DFT results

With r2SCAN, we obtain for V2Ir3Cd (P4/mmm) a calculated band gap of 0.00 eV.

With SCAN+rVV10, we obtain for PtPd₂Yb (#123) ((001)-plane biaxial strain: -0.8%) (remark: 4f levels left out) a calculated band gap of 0.00 eV.

With PBEsol, we obtain for In2AlSb3 (C2/m) a calculated band gap of 0.00 eV.

With HSE06, we obtain for Ga₆InP₄Sb₃ (#8) (+1.5% strain along [010], no Poisson relaxation) a calculated band gap of 0.75 eV.

With HSE06, we obtain for Ti₂ZrBa₃O₉ (#164) a calculated band gap of 3.66 eV.

With LDA, we obtain for FeSrBaSbO₆ (#216) a calculated band gap of 0.20 eV.

With r2SCAN-L, we obtain for PdIrSi (#129) (lattice fixed to that of IrNiSi) a calculated band gap of 0.00 eV.

With DD-r2SCANH, we obtain for Al₂Te₃ (#109) a calculated band gap of 2.84 eV. As measured, Al2Te3 (phase not stated) has a band gap of 2.4 eV.

Calculations on HfK₂HF₅ (#38) with HSE06 yield a calculated band gap of 6.54 eV.

With r2SCAN, we obtain for Hg₆S₂SeTe₃ (#12) a calculated band gap of 0.00 eV.

Calculations on CdS (R-3m) with TASK yield a calculated band gap of 2.49 eV. In the lab, CdS (wurtzite, P63mc) shows a band gap of 2.53 eV (300 K).

Calculations on RuGe (#62) with AM05 yield a calculated band gap of 0.00 eV. Experiment gives RuGe (B20 cubic, P213) a band gap of 0.15 eV (ceramic, electrical resistivity).